{"compound": "Mg4AgZn", "space_group": "I422", "method": "r2SCAN meta-GGA", "volume per atom [A^3/atom]": 20}
{"compound": "Li4NdHo3Se8", "space_group": "R-3m", "method": "r2SCAN meta-GGA", "volume per atom [A^3/atom]": 23}
{"compound": "NiIrCu14", "space_group": "Amm2", "method": "r2SCAN meta-GGA", "volume per atom [A^3/atom]": 12}
{"compound": "Heusler YbAu2In", "method": "r2SCAN meta-GGA", "volume per atom [A^3/atom]": 21, "measured": "volume 20.18 Å³/atom (diffraction)"}
{"compound": "Ba3Ce2UN6", "space_group": "C2/m", "method": "r2SCAN meta-GGA", "volume per atom [A^3/atom]": 18}
{"compound": "TaAl5", "space_group": "P6_322", "method": "r2SCAN meta-GGA", "volume per atom [A^3/atom]": 16}
{"compound": "Na2CdSnSe4", "space_group": "I-4", "method": "r2SCAN+rVV10", "volume per atom [A^3/atom]": 29}
{"compound": "C12H13ClO4", "space_group": "P-1", "method": "r2SCAN+rVV10", "volume per atom [A^3/atom]": 9}
{"compound": "Cs5Hg19", "space_group": "I4/m", "method": "r2SCAN meta-GGA", "volume per atom [A^3/atom]": 33, "measured": "volume 31.39 Å³/atom (diffraction)"}
{"compound": "BaPu2O4", "space_group": "Fd-3m", "method": "r2SCAN+U", "volume per atom [A^3/atom]": 19}
{"compound": "Sc2Mn5B4", "space_group": "Fmmm", "method": "r2SCAN meta-GGA", "volume per atom [A^3/atom]": 11}
{"compound": "LiBaSF", "space_group": "P4/nmm", "method": "r2SCAN meta-GGA", "volume per atom [A^3/atom]": 20}
{"compound": "Th3P2N2", "space_group": "R-3m", "method": "r2SCAN meta-GGA", "volume per atom [A^3/atom]": 22}
{"compound": "Pd6AuAl2", "space_group": "C2/m", "method": "r2SCAN meta-GGA", "volume per atom [A^3/atom]": 15}
{"compound": "CaBi2TeO8", "space_group": "Cmmm", "method": "r2SCAN meta-GGA", "volume per atom [A^3/atom]": 14}
{"compound": "TiRh2Cu", "space_group": "Pmmn", "method": "r2SCAN meta-GGA", "volume per atom [A^3/atom]": 14}
{"compound": "Cs2CaMgAs2", "space_group": "Ibam", "method": "r2SCAN+rVV10", "volume per atom [A^3/atom]": 33}
{"compound": "Hg3NbF6", "space_group": "P-31m", "method": "r2SCAN+rVV10", "volume per atom [A^3/atom]": 16}
{"compound": "Pb7SBr12", "space_group": "R-3", "method": "r2SCAN+rVV10", "volume per atom [A^3/atom]": 36}
{"compound": "CuPd2PtO6", "space_group": "Cmmm", "method": "r2SCAN+U", "volume per atom [A^3/atom]": 11}
{"compound": "C10H14Cl6Ga2S2", "space_group": "C2/c", "method": "r2SCAN+rVV10", "volume per atom [A^3/atom]": 14}
{"compound": "Nb4AuZnC2", "space_group": "P-6m2", "method": "r2SCAN meta-GGA", "volume per atom [A^3/atom]": 15}
{"compound": "CuSbS", "space_group": "Pmn2_1", "method": "r2SCAN meta-GGA", "volume per atom [A^3/atom]": 20}
{"compound": "Co3RuIr12", "space_group": "P4/mmm", "method": "r2SCAN meta-GGA", "volume per atom [A^3/atom]": 14}
{"compound": "BiMnBr5", "space_group": "C2/c", "method": "r2SCAN+U+rVV10", "volume per atom [A^3/atom]": 35}
{"compound": "K6Au2I3Cl", "space_group": "C2/m", "method": "r2SCAN+rVV10", "volume per atom [A^3/atom]": 38}
{"compound": "SrMg2In3", "space_group": "P6_3/mmc", "method": "r2SCAN meta-GGA", "volume per atom [A^3/atom]": 27}
{"compound": "Ca3Ga2Al9", "space_group": "Immm", "method": "r2SCAN meta-GGA", "volume per atom [A^3/atom]": 20}
{"compound": "Mg3Ni2Sn2", "space_group": "R-3m", "method": "r2SCAN meta-GGA", "volume per atom [A^3/atom]": 18}
{"compound": "C12H14CuO7P2", "space_group": "C2/c", "method": "r2SCAN+rVV10", "volume per atom [A^3/atom]": 10}
{"compound": "MgPd2Pt5", "space_group": "I4/mmm", "method": "r2SCAN meta-GGA", "volume per atom [A^3/atom]": 15}
{"compound": "Ra2SrPoO6", "space_group": "R-3", "method": "r2SCAN meta-GGA", "volume per atom [A^3/atom]": 17}